First-principles data

* substitutionally disordered FCC Cu$_{0.917}$Au$_{0.083}$: r2SCAN lattice constant a 3.635 Å, mean Au-Au bond length 2.746 Å, average Au-Cu bond length 2.626 Å, mean Cu-Cu bond length 2.560 Å
* polar orthorhombic (Pca21) Hf0.5Zr0.5O2 with S on 6.25% of the anion sites, zero stress, one Hf$_{16}$Zr$_{16}$O$_{60}$S$_{4}$ special quasirandom structure (SQS): PBEsol (remark: not checked against measurements) lattice constant a 5.316 Å, b-axis lattice parameter 5.077 Å, cell parameter c 5.097 Å
* polar orthorhombic (Pca21) HfO2 with Sc on 6.25% of the cation sites and F on 3.12% of the anion sites, stress-free, one quasi-random Hf30Sc2O62F2 cell: HSE06 (remark: not checked against measurements) lattice constant a 5.244 Å, b-axis lattice parameter 5.033 Å, cell parameter c 5.068 Å
* MoPt$_{2}$Si$_{3}$ in Pmc2$_{1}$, setting with a shortest and b longest: r2SCAN a 3.485 Å, unit-cell parameter b 9.208 Å, cell parameter along the c axis 5.503 Å [lab value: a = 3.484, b = 9.151, c = 5.482 Å (293 K, diffraction, on the paper's own axes)]
* cubic rocksalt (B1) GaN with 8.33% yttrium substitution on the cation sublattice, zero stress, one Ga$_{44}$Y$_{4}$N$_{48}$ special quasirandom structure (SQS): LDA (remark: not checked against measurements) lattice constant a 4.251 Å
* polar orthorhombic (Pca21) Hf0.5Zr0.5O2 with Y on 6.25% of the cation sites and compensating vacancies on 1.56% of the O sites, (001) film at +1% biaxial strain, one quasi-random Hf15Zr15Y2O63 cell: PBEsol (remark: not checked against measurements) lattice constant a 5.306 Å, b-axis lattice parameter 5.100 Å, cell parameter c 5.052 Å
* zb-GaN:Mg,Ti with Mg on 8.33% and Ti on 8.33% of cation sites, zero stress, one Ga$_{40}$Mg$_{4}$Ti$_{4}$N$_{48}$ special quasirandom structure (SQS): r2SCAN (remark: not checked against measurements) lattice constant a 4.523 Å
* CrB-type YGe, axis convention c < a < b: r2SCAN a 4.285 Å, unit-cell parameter b 10.728 Å, cell parameter along the c axis 3.956 Å [lab value: a = 4.262, b = 10.694, c = 3.941 Å (powder, diffraction, on the paper's own axes)]
* wz-AlN:Ga,Lu with 16.7% Ga and 16.7% Lu as percentages of all cation sites, zero stress, one Al$_{32}$Ga$_{8}$Lu$_{8}$N$_{48}$ special quasirandom structure (SQS): LDA (remark: not checked against measurements) lattice constant a 3.197 Å, cell parameter c 5.051 Å
* zb-GaN:Ca,Zr with Ca on 25% and Zr on 25% of cation sites, zero stress, one Ga$_{24}$Ca$_{12}$Zr$_{12}$N$_{48}$ special quasirandom structure (SQS): r2SCAN+rVV10 (remark: not checked against measurements) lattice constant a 4.800 Å
* o-ZrO$_{2}$ (Pca2₁, polar) with 1.56% of O sites vacant and uncompensated, (111) film, biaxial misfit strain 0%, Zr$_{32}$O$_{63}$ computational cell: PBEsol (remark: not checked against measurements) lattice constant a 5.252 Å, b-axis lattice parameter 5.052 Å, cell parameter c 5.062 Å
* o-ZrO$_{2}$ (Pca2₁, polar) with 3.12% of O sites vacant and uncompensated, relaxed lattice, Zr$_{32}$O$_{62}$ simulation cell: PBEsol (remark: not checked against measurements) lattice constant a 5.254 Å, b-axis lattice parameter 5.052 Å, cell parameter c 5.050 Å
* rutile TiO2, (101) film strained 25% of the way to the lattice of IrO2, space group P21/c, the ideal rutile cell's axes: LDA (remark: not checked against measurements) a 4.564 Å, unit cell parameter b 4.524 Å, unit-cell edge length c 2.921 Å, V per formula unit 30.16 Å3, largest deviation of α, β or γ from 90° 0.1 degrees
* half-Heusler MgCuBi: RPBE a 6.510 Å [lab value: a = 6.26 Å]
* anatase TiO$_{2}$ co-doped with 1 Lu and 1 Ta on Ti sites per 8 formula units, lowest-energy config. found, stress = 0, SG P$\bar{4}$, ideal anatase axes, a ≤ b: LDA (remark: not checked against measurements) a 3.791 Å, unit cell parameter b 3.791 Å, unit-cell edge length c 9.741 Å, V per formula unit 35.00 Å3
* rs-AlN with 4.17 cation% Zn and 4.17 cation% Ti, zero stress, one Al$_{44}$Zn$_{2}$Ti$_{2}$N$_{48}$ special quasirandom structure (SQS): LDA (remark: not checked against measurements) lattice constant a 4.033 Å
* Zr$_{3}$Ga$_{5}$ in Cmcm, lattice constants ordered as b < a < c: r2SCAN a 8.866 Å, unit-cell parameter b 7.102 Å, cell parameter along the c axis 9.016 Å
* layered hexagonal (held flat) Al0.67Sc0.33N with compensating vacancies on 4.17% of the cation sites and compensating vacancies on 4.17% of the N sites, zero stress, one Al$_{30}$Sc$_{16}$N$_{46}$ special quasirandom structure (SQS): PBEsol lattice constant a 3.445 Å, cell parameter c 4.261 Å
* wz-AlN with a cation-site Gd concentration of 25%, zero stress, one Al$_{36}$Gd$_{12}$N$_{48}$ special quasirandom structure (SQS): r2SCAN+rVV10 (remark: not checked against measurements) lattice constant a 3.287 Å, cell parameter c 5.167 Å
* polar orthorhombic (Pca21) HfO2 with B on 12.5% of the cation sites and compensating vacancies on 3.12% of the O sites, stress-free, one quasi-random Hf28B4O62 cell: LDA (remark: not checked against measurements) lattice constant a 5.161 Å, b-axis lattice parameter 5.035 Å, cell parameter c 4.950 Å
* wurtzite GaN with Sr on 12.5% of the cation sites and Ge on 12.5% of the cation sites, stress-free, one quasi-random Ga36Sr6Ge6N48 cell: HSE06 (remark: not checked against measurements) lattice constant a 3.277 Å, cell parameter c 5.296 Å
* SrTiO$_{3}$ in its perovskite form, (110) film clamped to the lattice of SrIrO3, space group Cc, pseudocubic axes a ≤ b: r2SCAN+rVV10 (remark: not checked against measurements; its symmetry isn't settled) a 3.904 Å, unit cell parameter b 3.905 Å, unit-cell edge length c 3.934 Å, V per formula unit 59.95 Å3, avg. ∠M–X–M (X = anion linking MX₆ octahedra) 172.6 degrees, largest deviation of α, β or γ from 90° 0.9 degrees
* anatase TiO2 with 4 Ga for Ti and 2 O vacancies in 8 formula units, lowest arrangement found, stress-free, space group P1, the ideal anatase cell's axes a ≤ b: LDA (remark: not checked against measurements; the anatase cell is probably only metastable; the anatase cell is partly reconstructed) a 3.354 Å, unit cell parameter b 3.716 Å, unit-cell edge length c 9.962 Å, V per formula unit 31.03 Å3, largest deviation of α, β or γ from 90° 1.4 degrees
* Y-doped polar orthorhombic HfO$_{2}$ (Pca2₁) with Y on 6.25% of cation sites and charge-compensating vacancies on 1.56% of O sites, (111) film, biaxial strain ε = +1%, one quasi-random cation arrangement in a Hf$_{30}$Y$_{2}$O$_{63}$ cell: LDA (remark: not checked against measurements) lattice constant a 5.211 Å, b-axis lattice parameter 5.014 Å, cell parameter c 5.047 Å